First-principles data

| Compound | Symmetry | Functional | Remark | Formation energy from the elements [eV atom⁻¹] | measured |
|---|---|---|---|---|---|
| Al3P2Sb | Imm2 | PET-MAD-S 1.6 (machine-learned potential) | - | -0.5 | - |
| C49 Si2Ti | Cmcm | DFT (LDA) | - | -0.7 | Si2Ti (Fddd): formation enthalpy = -170 kJ/mol (give or take 0.029, by high-temperature calorimetry) |
| L12 Pt3Cu | Pm-3m | PET-OMat-S (machine-learned potential) | - | -0.1 | - |
| LuRbS2 | R-3m | DFT (LDA) | doubtful: it includes the strain energy of another functional's geometry | -2.0 | - |
| HfPtSi | F-43m | vdW-DF-C09 | - | -1.0 | - |
| AlB2-type B2Zr | P6/mmm | SCAN | - | -1.0 | formation enthalpy = -322.59 kJ/mol, or -1.1145 eV/atom (298 K) |
| GeTiW | I4mm | PBE+rVV10L | - | -0.2 | - |
| IrPt2Rh | P3m1 | DFT-PBEsol | - | 0.0 | - |
| C3Ge5 | P-43m | DFT-r2SCAN | doubtful: it includes the strain energy of another functional's geometry | 0.6 | - |
| N3TiZr2 | P-3m1 | DFT-PBE | - | -1.7 | - |
| AlCu2Mo | F-43m | AM05 | doubtful: it includes the strain energy of another functional's geometry | 0.2 | - |
| AlNaSi | P4/nmm | DFT-r2SCAN | - | -0.1 | - |
| HfTa2C3 | I4/mmm | PET-OMAD-S (machine-learned potential) | - | -0.8 | - |
| antiperovskite Lu3InN | Pm-3m | DFT-PBEsol | - | -1.1 | - |
| Cd2HgSeTe2 | I-4m2 | DFT-PBEsol | - | -0.3 | - |
| Al3As4Ga | P-43m | DFT-PBEsol | - | -0.4 | - |